[r2SCAN] Ga₃IrCa [I4mm]: density of states within about 0.2 eV of the Fermi energy = 0.449 states/eV per atom
[r2SCAN] Pt₃IrSr₂Ge₄ [C222], Ba dopant on a Sr site, on 1 of 6 sublattice sites: lattice parameter a = 6.095 angstrom, length of lattice vector b = 6.098 angstrom, cell parameter along the c axis = 10.48 angstrom, average distance from the dopant site to its 16 nearest neighbors = 3.374 angstrom, relative change in mean atomic volume = 1.136 %
[HSE06] MoTa₅N₆ [P31m], neutral Ta monovacancy (6-fold site), 36-atom supercell, referenced to the pure elements (remark: doubtful: it includes the strain energy of another functional's geometry): E_f = 2.2 eV
[r2SCAN] Fe₃Sr₄LiO₁₂ [Im3̄m], neutral Sr monovacancy, supercell size: 40 atoms (remark: doubtful): degree of spin polarisation around EF = -39.41 %
[MACE-MPA-0 (machine-learned potential)] orthorhombic LaTiO3 [Pnma]: average volume per atom = 13 A^3/atom [measured: volume = 12.52 Å³/atom (diffraction)]
[PBEsol] (100)-oriented CrW₂ surface [I4/mmm], 7.6 Å thick film: surface energy per unit area = 3.9 J m-2
[PET-OMat-S (machine-learned potential)] BeGeSb₂ [I4̄2d]: Hill shear modulus = 32.71 GPa, Young's modulus E in the Hill approximation = 81.09 GPa, elastic constant C11 = 82.39 GPa, elastic constant C12 = 38.49 GPa, elastic constant C13 = 35.38 GPa, elastic constant C33 = 83.69 GPa
[PBEsol] Zn₂AuMg [I4̄m2]: E_f = -0.3 eV atom⁻¹
[HSE06] (010)-oriented YCaO₄ surface [Cm], 7.5 Å thick film: calculated band gap = 0.4 eV
[r2SCAN] NpNa₄O₅ [I4/m], neutral O monovacancy (5-fold site), 30-atom supercell, referenced to the pure elements (remark: doubtful: it includes the strain energy of another functional's geometry): E_f = 4.9 eV
[HISS] (001)-oriented GaZn₈Ag₂ surface [C2/m], 6.3 Å thick film (remark: doubtful: it includes the strain energy of another functional's geometry): surface energy per unit area = 1.0 J m-2
[r2SCAN] Pd₃U₃Sb₄ [I4̄3d], Bi dopant on a Sb site, on 1 of 16 sublattice sites: total spin magnetic moment of the cell = 24 μB, maximum local spin moment = 2.095 μB
[PET-OMat-S (machine-learned potential)] L12 Rh₃Ta, Mn dopant on a Ta site, on 1 of 8 sublattice sites: ΔE_sub = 2.4 eV
[HSE06] HgCdCs₄Te₄ [I222]: calculated band gap = 2.4 eV
[HISS] AlIr₂HfSr [I4̄m2], Ta dopant on a Hf site, on 1 of 5 sublattice sites: density of states within about 0.4 eV of the Fermi energy = 0.416 states/eV per atom
[PBEsol] FeSeO₃F [P2₁/c], S dopant on an O site (site 1 of 3), on 1 of 24 sublattice sites (remark: not the ground state; doubtful: the cell isn't fully relaxed): ΔE_sub = 2.5 eV
[TPSS] TaTl₂KSe₄ [I4̄2m], Cd dopant on a Tl site, 25% Cd doping (remark: doubtful): total spin magnetic moment of the cell = 0.333 μB, maximum local spin moment = 0.087 μB
[vdW-DF] In₄Pd₃Pt [R3], neutral native Pd interstitial, 32-atom supercell, referenced to the pure elements (remark: doubtful: it includes the strain energy of another functional's geometry): E_f = 3.3 eV
[HSE06] Hf₃N₂O₃ [Cmc2₁], C dopant on a N site (3-fold site), on 1 of 8 sublattice sites: calculated largest eigenvalue gap in the neighborhood of the Fermi level = 1.804 eV, calculated HOMO-LUMO gap = 1.785 eV, total spin magnetic moment of the cell = 1 μB, maximum local spin moment = 0.311 μB
[HSE06] K₃BP₂ [C2/c]: lattice parameter a = 9.456 angstrom, length of lattice vector b = 8.905 angstrom, cell parameter along the c axis = 8.923 angstrom, ρ = 1.795 g/cm^3, avg. NN distance rNN = 2.454 angstrom, β (conventional cell) = 110.6 ° [measured: a = 9.362, b = 8.894, c = 9.013 Å (on the paper's own axes); K3BP2 (monoclinic): density = 1.802 g/cm³ (single crystal, X-ray density)]
[HSE06] (112̄0)-oriented dimolybdenum carbide surface [R3̄m], 8.9 Å thick film: density of states within about 0.2 eV of the Fermi energy = 0.525 states/eV per atom
[PBEsol] (112̄0)-oriented CdMg₄Te₅ surface [R3m], 9.1 Å thick film: electron affinity = 3.5 eV
[r2SCAN] HgRhIr₂La₂ [C2/m]: mean Rh–neighbor distance (12 nearest neighbors) = 3.016 angstrom, mean Ir–neighbor distance (12 nearest neighbors) = 3.015 angstrom
[r2SCAN] (010)-oriented Ru₆ZrHf₅ surface [Cmmm], 6.8 Å thick film: workfunction = 4.4 eV
[r2SCAN] Hf₃Mg₅ [P4/mmm]: lattice parameter a = 3.095 angstrom, cell parameter along the c axis = 18.64 angstrom
[r2SCAN+D3(BJ)] cubic yttrium oxide, Nb dopant on an Y site (site 1 of 2), on 1 of 16 sublattice sites: total spin magnetic moment of the cell = 2 μB, maximum local spin moment = 1.148 μB
[TM] Ir2ZnGa [P4/mmm], (110) surface, 8.5 Å film: workfunction = 5.0 eV
[optB88-vdW] NbTaCN [P6₃mc], neutral C monovacancy, supercell size: 32 atoms: density of states within about 0.4 eV of the Fermi energy = 0.328 states/eV per atom
[r2SCAN+SOC] Hf4NiSn [P4/mcc]: density of states within about 0.4 eV of the Fermi energy = 0.969 states/eV per atom
[LDA] (001)-oriented AlGa₂ surface [P4/mmm], 12.2 Å thick film (remark: doubtful): density of states within about 0.2 eV of the Fermi energy = 0.332 states/eV per atom
[r2SCAN] (100)-oriented Ag₈Rh surface [I4/mmm], 8.5 Å thick film: avg. NN distance rNN = 2.786 angstrom, distance between the top and bottom atomic planes of the slab = 6.987 angstrom, shortest interatomic distance d_min = 2.746 angstrom
[HSEsol] BiZr₂As [P6₃/mmc]: density of states within about 0.4 eV of the Fermi energy = 0.241 states/eV per atom